Simulation summary

| compound | space group | case | measured | method | remark | result |
|---|---|---|---|---|---|---|
| orthorhombic W2C | - | - | a = 4.719, b = 6.017, c = 5.181 Å (single crystal, single-crystal X-ray diffraction, on the paper's own axes); W2C (hexagonal): density 17.34 g/cm³ (theoretical) | DFT (PBEsol) | - | lattice constant a 4.715 Å; b lattice parameter 6.045 Å; c lattice constant 5.184 Å; mass per unit volume 17.07 g/cm³; average nearest-neighbor distance 2.098 Å; closest atom–atom distance 2.098 Å |
| Zn2SeTe | P-4m2 | P substituting for Te, 1 in 8 | - | DFT (PBEsol) | - | lattice constant a 4.112 Å; c lattice constant 5.796 Å; average distance from the dopant site to its 4 nearest neighbors 2.296 Å; ΔV_atom/V_atom -2.483 % |
| CrNaSe2 | R-3m | Mg(Cr), dopant: Mg, 14.3% | - | DFT (r2SCAN) | - | lattice constant a 3.756 Å; c lattice constant 20.54 Å; average distance from the dopant site to its 6 nearest neighbors 2.699 Å; ΔV_atom/V_atom 0.964 % |
| Cd2TiSnO6 | R3 | Sb substituting for Cd (site 1 of 2), 1 in 8 | - | DFT (r2SCAN) | - | lattice constant a 5.432 Å; c lattice constant 14.88 Å; average distance from the dopant site to its 6 nearest neighbors 2.296 Å; ΔV_atom/V_atom 1.147 % |
| RuIr | P4/mmm | - | - | DFT (PBE) | - | lattice constant a 2.710 Å; c lattice constant 3.846 Å; mass per unit volume 17.24 g/cm³; average nearest-neighbor distance 2.710 Å; closest atom–atom distance 2.710 Å |
| Ga3InSc2N6 | Pm | - | - | DFT (PBEsol) | - | lattice constant a 5.365 Å; b lattice parameter 3.113 Å; c lattice constant 7.590 Å |
| Bi2Sb2Se3Te3 | Pm | - | - | PBE+D3(BJ) | - | lattice constant a 7.287 Å; b lattice parameter 4.203 Å; c lattice constant 10.03 Å; mass per unit volume 7.130 g/cm³; average nearest-neighbor distance 2.945 Å; β (conventional cell) 103.7 degrees |
| RhGe | Pnma | - | a = 5.7, b = 3.25, c = 6.48 Å (diffraction, on the paper's own axes), density 9.7 g/cm³ (orthorhombic) | DFT (PBEsol) | - | lattice constant a 5.668 Å; b lattice parameter 3.239 Å; c lattice constant 6.457 Å; mass per unit volume 9.837 g/cm³; average nearest-neighbor distance 2.460 Å; closest atom–atom distance 2.460 Å |
| AlScO3 | R32 | In(Sc), substituted fraction x = 1/8 | - | DFT (PBEsol) | - | lattice constant a 5.084 Å; c lattice constant 13.57 Å; average distance from the dopant site to its 6 nearest neighbors 2.167 Å; ΔV_atom/V_atom 0.638 % |
| Rb3As | P6_3/mmc | Si(As), substituted fraction x = 1/6 | - | DFT (r2SCAN) | - | lattice constant a 6.114 Å; c lattice constant 10.83 Å; average distance from the dopant site to its 11 nearest neighbors 3.826 Å; ΔV_atom/V_atom 1.892 % |
| ordered Si1.5Ge1.5N4 | Pm | Se(N) (site 2 of 8), dopant: Se, 12.5% | - | DFT (PBEsol) | - | lattice constant a 8.123 Å; b lattice parameter 2.996 Å; c lattice constant 8.226 Å; average distance from the dopant site to its 3 nearest neighbors 2.552 Å; ΔV_atom/V_atom 7.023 % |
| ramsdellite MnO2 | Pnma | - | a = 9.269 Å (single crystal, 295 K, single-crystal X-ray diffraction, on the paper's own axes), density 4.874 g/cm³ (ramsdellite, from unit cell) | DFT (PBEsol) | not the ground state | lattice constant a 8.973 Å; b lattice parameter 2.852 Å; c lattice constant 4.660 Å; mass per unit volume 4.842 g/cm³; average nearest-neighbor distance 1.888 Å; closest atom–atom distance 1.883 Å |
| orthorhombic SnCd2O4 | - | - | a = 5.546, b = 9.888, c = 3.193 Å (diffraction, on the paper's own axes) | DFT (r2SCAN) | - | lattice constant a 5.606 Å; b lattice parameter 9.967 Å; c lattice constant 3.209 Å |
| Mg2AsBr | R3m | S(As), dopant: S, 25% | - | DFT (PBEsol) | - | lattice constant a 4.336 Å; c lattice constant 20.67 Å; average distance from the dopant site to its 4 nearest neighbors 2.498 Å; ΔV_atom/V_atom -1.089 % |
| gamma-HMnO2 | P2_1/c | Zn(Mn), dopant: Zn, 12.5% | - | DFT (PBEsol) | not the ground state | lattice constant a 5.246 Å; b lattice parameter 5.028 Å; c lattice constant 5.241 Å; average distance from the dopant site to its 6 nearest neighbors 2.096 Å; ΔV_atom/V_atom -2.504 % |
| NbHfCN | R3m | O(N), substituted fraction x = 1/7 | - | DFT (r2SCAN) | - | lattice constant a 3.185 Å; c lattice constant 15.73 Å; average distance from the dopant site to its 6 nearest neighbors 2.360 Å; ΔV_atom/V_atom 0.398 % |